## monoclinic AsO3Sb (space group P2_1/c)
r²SCAN+D4 results
V/N: 17.1 Å3/atom
experiment: volume = 16.22 Å³/atom (diffraction)

## monoclinic Ba2Br2Mo2O7 (space group C2/m)
hybrid DFT (HSE06) results
calculated bandgap energy: 0.47 eV

## cubic FeOs2Si (space group Fm-3m)
DFT (r2SCAN) results
formation energy: -0.16 eV per atom

## monoclinic C2Cl3O4Y (space group C2/m)
r²SCAN+rVV10 results
calculated smallest direct gap: 5.27 eV

## trigonal BaO6TiW (space group P312)
DFT (r2SCAN) results
V/N: 14.8 Å3/atom

## trigonal CrI2 (space group P-31m)
r²SCAN+rVV10 results
maximum local magnetic moment: 3.97 Bohr magnetons
μ0M: 0.50 T
magnitude of the spin polarisation P at the Fermi energy: 100 %
energy gain of the FM state over the most stable alternative spin configuration: 55 meV per magnetic atom
experiment: CrI2 (Cmc21): ordered moment = 2.95 μB (for Cr, 8 K, time-of-flight neutron powder diffraction)

## Tl2WBr6 (space group I4/m)
r²SCAN+rVV10 results
calculated bandgap energy: 0.21 eV

## Li4Hf2Se3S3 (space group P-62m)
DFT (PBE) results
theoretical density: 5.08 g cm⁻³
decomposition energy (negative if stable): 27 meV/atom
energy of cohesion: 4.39 eV per atom

## orthorhombic TiZr8 (space group Pmmm)
DFT (r2SCAN) results
net spin moment: 0.00 μB/atom

## LuAsO3 (space group R-3)
r²SCAN+rVV10 results
theoretical density: 6.42 g cm⁻³
decomposition energy (negative if stable): 157 meV/atom
energy of cohesion: 5.77 eV per atom

## La2CoMnO6 (space group P21/c)
r²SCAN+U results
theoretical density: 6.84 g cm⁻³
decomposition energy (negative if stable): -37 meV/atom

## Rb3MgH5 (space group I4/mcm)
hybrid DFT (HSE06) results
calculated bandgap energy: 4.02 eV

## Na5VO4(SO4) (space group P21)
DFT (r2SCAN) results
V/N: 14.8 Å3/atom

## hexagonal-diamond Ge (space group P63/mmc)
r²SCAN+rVV10 results
formation energy: 0.02 eV per atom

## rhombohedral Fe3PtZr2 (space group R-3m)
DFT (PBE) results
theoretical density: 9.90 g cm⁻³
decomposition energy (negative if stable): 39 meV/atom
energy of cohesion: 5.92 eV per atom
D(EF): 0.72 per eV per atom

## K2SeS2 (space group P21)
DFT (r2SCAN) results
net spin moment: 0.00 μB/atom

## BaTi2Sb2 (space group I4/mmm)
DFT (PBE) results
V/N: 27.6 Å3/atom

## Ni2PtAl3 (space group P-3m1)
DFT (r2SCAN) results
rigidity modulus: 59.7 GPa
elastic modulus: 162 GPa

## tetragonal AlCdGaTe4 (space group I-4)
r²SCAN+rVV10 results
V/N: 31.9 Å3/atom

## orthorhombic F3HfNb (space group Pmmm)
DFT (r2SCAN) results
theoretical density: 5.36 g cm⁻³
decomposition energy (negative if stable): 1008 meV/atom
energy of cohesion: 5.13 eV per atom
D(EF): 0.50 per eV per atom

## tetragonal Br3GeK (space group I4/mcm)
r²SCAN+rVV10 results
V/N: 31.2 Å3/atom

## KCr2SbO6 (space group P6322)
DFT (r2SCAN) results
V/N: 15.2 Å3/atom

## trigonal F6Li2V (space group P-31m)
r²SCAN+rVV10 results
formation energy: -3.23 eV per atom

## orthorhombic B2Mn2NiO6 (space group Pnnm)
r²SCAN+U results
remark: the magnetic order is undecided
net spin moment: 0.18 μB/atom

## triclinic CoMn2O6Ta (space group P1)
DFT (r2SCAN) results
net spin moment: 0.00 μB/atom

## trigonal Cr2N3Sc (space group P-3m1)
r²SCAN+rVV10 results
V/N: 9.6 Å3/atom

## cubic F6MnPt (space group Fm-3m)
DFT (r2SCAN) results
formation energy: -2.08 eV per atom

## hexagonal Co2La (space group P6/mmm)
DFT (PBE) results
net spin moment: 0.00 μB/atom

## α-MoCl3 (space group C2/m)
PBE+U+D3, of the electrons alone, at long wavelengths results
optical index n: 1.919
optical birefringence: 0.211

## orthorhombic F7FeHfRb (space group Amm2)
DFT (r2SCAN) results
V/N: 14.7 Å3/atom

## KNaAl2S4 (space group P21), start: r²SCAN
G0W0 from r²SCAN results
minimum direct gap from r²SCAN-based G₀W₀: 5.62 eV
difference between the direct and fundamental band gaps (G0W0 from r2SCAN): 0.01 eV

## cubic antiperovskite ClNa3O
DFT (PBE) results
formation energy: -1.46 eV per atom